Computed values

ZrTi3N4 in R-3m, +1.6% biaxial strain in the (0001) plane / GFN1-xTB (tight binding) / strain energy: 7.382 meV/atom / ⟨σ∥⟩ (tension positive): 6.692 GPa
RbTi2CP in P4mm, #99 / r²SCAN+SOC (remark: doubtful: it includes the strain energy of another functional's geometry) / ΔHf: -0.58 eV atom⁻¹
Sr2AlTaO6 in C2/m, +3% uniaxial strain along [010] / DFT (PBEsol) / lattice parameter a: 9.469 Å / b-axis lattice constant: 5.670 Å / c-axis lattice parameter: 5.478 Å / density ρ: 6.633 g/cc / ⟨dNN⟩: 2.085 Å / shortest Ta nearest-neighbour distance: 1.973 Å
Sc4Ti3O12 in R-3, #148 / DFT (PBE) / lowest zone-center optical phonon frequency (negative if imaginary): 89.09 cm⁻¹
wurtzite gallium(III) nitride / HSE06@PBE / theoretical energy band gap: 3.21 eV [experiment: band gap 3.39 eV (bulk)]
In3GaP4 in R3m, -2.4% biaxial strain in the (0001) plane / DFT (PBEsol) / strain component in the direction normal to (0001): 1.414 %
LiCdPtSn in F-43m, #216 / WC / V/N: 17.3 Å^3/atom
YCuOTe in Pmm2, #25 / SevenNet-0 (machine-learned potential) / V/N: 21.9 Å^3/atom
CuCd2GaSe4 in Cm, #8 / MACE-MPA-0 (machine-learned potential) / ΔHf: -0.51 eV atom⁻¹
ZB gallium(III) arsenide, -1.5% (001) biaxial strain / GFN1-xTB (tight binding) (remark: without LO-TO splitting) / ω_max(Γ): 219 cm⁻¹ [experiment: unstrained GaAs (F-43m): highest zone-centre phonon 269.1 cm⁻¹ (polycrystal, 295 K, micro-Raman)]
tetragonal titanium dihydride / revPBE (remark: without LO-TO splitting) / ω_max(Γ): 1312 cm⁻¹
Cd2HgSeTe2 in I-4m2, #119 / Stillinger-Weber (force field) / V/N: 31.7 Å^3/atom